First-principles data

Task: estimate the DFT-r2SCAN result for KTaN<sub>2</sub> in Cmce.
Answer: calculated smallest direct gap 2.24 eV
Experimentally, KTaN2 (Pbca) has a band gap of 2.5 eV (powder, diffuse reflectance).